We ran DFT (r2SCAN) on ZrNiAl (P-62m) and found that its lattice constant a is 6.875 Å and its lattice constant c is 3.479 Å. As measured, it has a = 6.915 Å (X-ray diffraction).
We ran DFT (PBEsol) on Co2Pt3Ni (P1) and found that its lattice constant a is 2.671 Å, its lattice constant b is 4.597 Å, its lattice constant c is 6.897 Å, its density is 16.15 g/cm³, its mean distance to the nearest neighbour is 2.515 Å and its mean distance from Pt to its 12 nearest neighbours is 2.670 Å.
We ran DFT (r2SCAN) on Mn_Co (site 1 of 3) in Co5Ni3 (Cmmm) (1-in-20 replacement) and found that its lattice constant a is 7.000 Å, its lattice constant b is 7.154 Å, its lattice constant c is 3.434 Å, its mean distance from the doped site to its 12 nearest neighbours is 2.522 Å and its change in volume per atom is 0.963 %.
When Sc3Ir2CoSn3 (P-62m) is calculated with DFT (r2SCAN), the lattice constant a is 7.573 Å and the lattice constant c is 3.264 Å.
When S_Se in Cs2NbSeCl5 (I4mm) (1-in-4 replacement) is calculated with DFT (r2SCAN), the lattice constant a is 7.382 Å, the lattice constant c is 10.55 Å, the mean distance from the doped site to its nearest neighbour is 2.195 Å and the change in volume per atom is -0.525 %.
When TiMo2Si2C5 (R3m) is calculated with DFT (r2SCAN), the lattice constant a is 3.169 Å and the lattice constant c is 40.70 Å.
We ran DFT (r2SCAN) on Ti4NbC3N2 (R-3m) and found that its lattice constant a is 3.056 Å and its lattice constant c is 37.49 Å.
When Hf3RhCoCuAl3 (P-6) is calculated with DFT (r2SCAN), the lattice constant a is 7.097 Å and the lattice constant c is 3.301 Å.